Simulation summary

Formula  Symmetry  System  Method  Remark  Result  measured
Nb3SiC  Cmcm  (130) surface  RPBE  -  RPBE ΔE_ads(*H) -0.94 eV  -
MgZr(BO3)2  R-3, no. 148  -  r²SCAN+rVV10  -  mean atomic volume 9.8 Å³ per atom  -
Sc5Co2Ir  I4/mcm  (112) surface  DFT-r2SCAN  -  surface energy 1.47 J m⁻²  -
Zr4CN  Imma, no. 74  (211) facet  DFT-r2SCAN  -  surface energy 2.00 J m⁻²  -
Co2V2O7  P21/c, no. 14  -  r²SCAN+U  -  compression modulus 109 GPa  -
BaPt  P63/mmc, no. 194  neutral platinum vacancy  DFT-r2SCAN  -  ΔM_tot per vacancy 0.00 μB  -
AgBiO2  P21/m, no. 11  -  optB86b-vdW  -  mass per unit volume 8.11 g/cm3; energy above the lowest-energy combination of other phases 18 meV/atom  -
TaN  Fm-3m, no. 225  no spin  DFT-r2SCAN  -  mean atomic volume 10.7 Å³ per atom  TaN (P6/mmm): volume = 11.31 Å³/atom (diffraction)
AgHg2AlS4  I-42m, no. 121  (101) facet  r²SCAN+rVV10  -  surface energy 0.43 J m⁻²  -
BiAuW2O8  C2/m, no. 12  (010) facet  HSE06, with the vacuum from r²SCAN+rVV10  -  IP (HSE06) 5.61 eV; EA (HSE06, most stable surface) 2.27 eV  -
HfTi2N  Cmmm  neutral N vacancy  DFT-r2SCAN  -  ΔM_tot per vacancy 0.00 μB  -
Zn16TaSi15O48  P1, no. 1  -  DFT-r2SCAN  -  rigidity modulus 49 GPa; modulus of elasticity in tension 123 GPa  -
ordered Sc0.25Al0.75N  Amm2, no. 38  -  DFT-r2SCAN  -  rigidity modulus 88 GPa; modulus of elasticity in tension 229 GPa  -
Sn3Te4  R-3m, no. 166  -  r²SCAN+rVV10  -  mean atomic volume 31.8 Å³ per atom  -
SrLa4Si3O13  P-3, no. 147  (0001) facet  DFT-r2SCAN  -  surface energy 0.85 J m⁻²  -
HoAgSeS  P3m1, no. 156  -  DD-RSH-CAM  4f levels left out  theoretical E_g (DD-RSH-CAM) 3.15 eV  -
Lu2RhTl  P4/mmm  -  r²SCAN+rVV10  -  mean atomic volume 21.6 Å³ per atom  -
Bi3OsTa12O36  Cm  -  DFT-r2SCAN  -  mean atomic volume 12.8 Å³ per atom  -
Ti16Fe15Bi  Fm-3m  -  DFT-r2SCAN  -  highest magnetic moment on any atom 2.21 μB; saturation magnetisation μ_0M_s 0.24 T; magnitude of the spin polarisation P at the Fermi energy 27 %  -
CuNbO3  C2/m, no. 12  (110) facet  the study of adsorption in HSE06 (starting from r²SCAN's structures)  -  HSE06-calculated hydrogen adsorption energy ΔE_H 0.32 eV  -
Li4ZrO4  Cmcm, no. 63  -  DD-r²SCANH with spin-orbit coupling  -  difference between the lowest direct and fundamental band gaps (E_dir − E_g) in DD-r2SCANH 0.23 eV  -
LaRh5Si2  Immm, no. 71  -  DFT-r2SCAN  -  formation energy -0.84 eV per atom  -
Sn2Ta2O7  Cmc21, no. 36  (010) facet  DFT-r2SCAN  -  ionization energy (IE) calculated with a semilocal XC functional 6.30 eV; semi-local DFT electron affinity (EA) 4.21 eV  -
Ag2InAlSe4  I-4, no. 82  -  DFT-r2SCAN  -  rigidity modulus 15 GPa; modulus of elasticity in tension 42 GPa  -